According to HSE06@PBE, an ultrathin sheet of indium(II) sulfide (InS) (+1.5% uniaxial strain along the shortest lattice vector) has a theoretical minimum direct energy gap of 2.748 eV.

At the DFT (LDA) level, ScInN2 [P4/mmm] shows a mean atomic volume of 11.7 Å³/atom.

At the DFT (PBE) level, CuPt-ordered InGaP2 [R3m, rhombohedral] shows a lowest q = 0 optical phonon frequency ν_opt (minus sign if imaginary) of 64.19 cm^-1.

Experimentally, unstrained SiBr4 (P21/c) has a volume of 33.91 Å³/atom (147 K, diffraction). At the DFT (LDA) level, β-silicon(IV) bromide (-0.75% axial strain in the [001] direction) shows a mean atomic volume of 29.9 Å³/atom.

According to DFT (PBEsol), orthorhombic PtNi2 [Immm, orthorhombic] (-2% axial strain in the [100] direction) has a lattice parameter a of 2.579 Å, a length of lattice vector b of 3.602 Å, a cell length c of 7.749 Å, a theoretical density of 14.41 g/cc, an average nearest-neighbor distance of 2.541 Å and a smallest first-neighbour distance of platinum of 2.554 Å.

At the GFN1-xTB (tight binding) level, tetragonal In2Ga3P5 [I-4m2, tetragonal] shows a mean atomic volume of 23.7 Å³/atom.

At the DFT (PBEsol) level, Ca2NBr [R-3m] (+0.75% biaxial strain in the (0001) plane) shows a strain-induced change in total energy of 1.021 meV atom⁻¹ and an average in-plane stress (σ_xx + σ_yy)/2 (tensile > 0) of 1.091 GPa.

At the PBE0@PBE level, trigonal Sn2S3Se [P3m1, trigonal] ((0001)-plane biaxial strain: +1%) shows a theoretical band gap of 2.07 eV.

At the SevenNet-0 (machine-learned potential) level, tetragonal BaSrHfTiO6 [P4/nmm, tetragonal] shows a mean atomic volume of 13.7 Å³/atom.

According to SevenNet-l3i5 (machine-learned potential), monoclinic Co2WMoO8 [P2, monoclinic] has a mean atomic volume of 11.4 Å³/atom.

According to MACE-MPA-0 (machine-learned potential), rhombohedral In5PAs2Sb2 [R3m, rhombohedral] has a mean atomic volume of 31.5 Å³/atom.

According to CHGNet 0.3.0 (machine-learned potential), orthorhombic MnFePd3Ni3 [Pmmm, orthorhombic] (at a pressure of 4.5 GPa) has a mean atomic volume of 12.6 Å³/atom.

According to DFT (PBEsol), tetragonal SrAl2HfO6 [I-42m, tetragonal] has a directionally averaged hole effective mass (harmonic mean) of 0.972 m_0.

At the DFT (LDA) level, orthorhombic AlPb2VO6 [Amm2, orthorhombic] shows a theoretical density of 8.727 g/cc, an average nearest-neighbor distance of 1.950 Å, a lattice parameter a of 7.527 Å, a length of lattice vector b of 5.429 Å, a cell length c of 5.478 Å and an average distance from the Al site to its 6 nearest neighbors of 1.936 Å.

According to DFT (PBEsol), FeIr2NbO8 [Imm2] has a magnetic moment of 0.06 μ_B/atom.

At the SevenNet-l3i5 (machine-learned potential) level, cubic SrHfO3 [Pm-3m] shows an energy difference ΔE with respect to the I4/mcm phase of 25.90 meV atom⁻¹.

According to HSE06@PBE, an ultrathin sheet of ZrPtS2Se2 (remark: doubtful) has an ionisation energy of 6.10 eV.

According to DFT (PBEsol), rhombohedral BaAl2B2O7 [R32, rhombohedral] (biaxially strained by +3% in the (0001) plane, cell otherwise fixed) has an average nearest-neighbor distance of 1.589 Å, a smallest first-neighbour distance of oxygen of 1.388 Å and a maximum distance from O to its first-shell neighbors of 1.701 Å.

Experiment gives SiO2 (P6222) at ambient pressure a volume of 13.23 Å³/atom (diffraction). According to non-SCC DFTB (tight binding), SiO2 [P6222] (at 9 GPa) has a mean atomic volume of 12.3 Å³/atom.

As measured, LuFeO3 (P63cm) has a = 5.965, c = 11.702 Å. As measured, LuFeO3 (Pnma) has a density of 8.46 g/cm³ (single crystal, X-ray density, X-ray diffraction). At the DFT (PBE) level, hexagonal LuFeO3 [P63cm, hexagonal] shows a lattice parameter a of 6.048 Å, a cell length c of 11.39 Å, a theoretical density of 7.695 g/cc, an average nearest-neighbor distance of 1.989 Å, a smallest first-neighbour distance of lutetium of 2.228 Å and a maximum distance from Lu to its first-shell neighbors of 2.356 Å.

According to rVV10, cubic AuCu2In [F-43m, cubic] has a density of states within about 0.2 eV of the Fermi energy of 0.280 states/eV per atom and an avg. Fermi velocity v_F of 12.51 10⁵ m/s.

At the DFT (PBEsol) level, rhombohedral CdCo2SnO6 [R3, rhombohedral] shows an electron band mass of 2.42 m_0.

According to DFT (LDA), hexagonal NdIr3B2 [P6/mmm, hexagonal] (+1.2% axial strain in the [11-20] direction) has a density of states within about 0.2 eV of the Fermi energy of 1.921 states/eV per atom, a spin polarization P close to the Fermi level of 92.09 % and a highest spin moment of any atom of 3.271 μB.

At the PBE+D3(BJ) level, rhombohedral TaNbMo2O11 [R3m, rhombohedral] shows a lattice parameter a of 5.663 Å, a cell length c of 25.23 Å, a theoretical density of 4.562 g/cc and an average nearest-neighbor distance of 1.804 Å.

At the DFT (PBE) level, NiSi2 [Fm-3m] (+1.5% biaxial strain in the (001) plane, other dimensions held) shows a density of states within about 0.2 eV of the Fermi energy of 0.308 states/eV per atom, an avg. Fermi velocity v_F of 6.944 10⁵ m/s, a strain-induced change in total energy of 5.245 meV atom⁻¹ and an average in-plane stress (σ_xx + σ_yy)/2 (tensile > 0) of 4.099 GPa.

At the DFT (PBEsol) level, orthorhombic TaNbW2Mo2 [Amm2, orthorhombic] (+1% axial strain in the [010] direction) shows a maximum distance from Ta to its first-shell neighbors of 2.780 Å and an average lateral strain of -0.311 %.

At the hybrid DFT (HSE06) level, OsRuAs4 [P2/m] (-0.75% uniaxial strain along [001]) (remark: doubtful: the step to a band edge, which was taken from another method's bands, may not hold here) shows a theoretical band gap of 1.17 eV.

Measurements on MgGeO3 (Pbca) find an optical gap of 5.68 eV (polycrystal, 295 K, diffuse reflectance). At the PBE0@PBE level, clinoenstatite-type magnesium metagermanate shows a theoretical minimum direct energy gap of 5.412 eV.

According to MACE-MPA-0+D3(BJ) (machine-learned potential), a sheet of Sn2CO2 (+1.5% biaxial strain in its plane) has a strain-induced change in total energy of 3.045 meV atom⁻¹ and a mean normal membrane stress (tension positive) of 1.351 N/m.

At the PBE+U level, monoclinic ErCrTaO6 [C2, monoclinic] shows a mean atomic volume of 12.4 Å³/atom.

At the DFT (PBE) level, hexagonal WVS4 [P-6m2, hexagonal] shows a density of states within about 0.2 eV of the Fermi energy of 0.310 states/eV per atom, a spin polarization P close to the Fermi level of -37.18 % and a highest spin moment of any atom of 0.650 μB.

In the lab, CdSe (P63mc) shows a hole mass of 0.6 m_e. At the DFT (PBEsol) level, cadmoselite (cadmium(II) selenide) shows a directionally averaged hole effective mass (harmonic mean) of 0.167 m_0.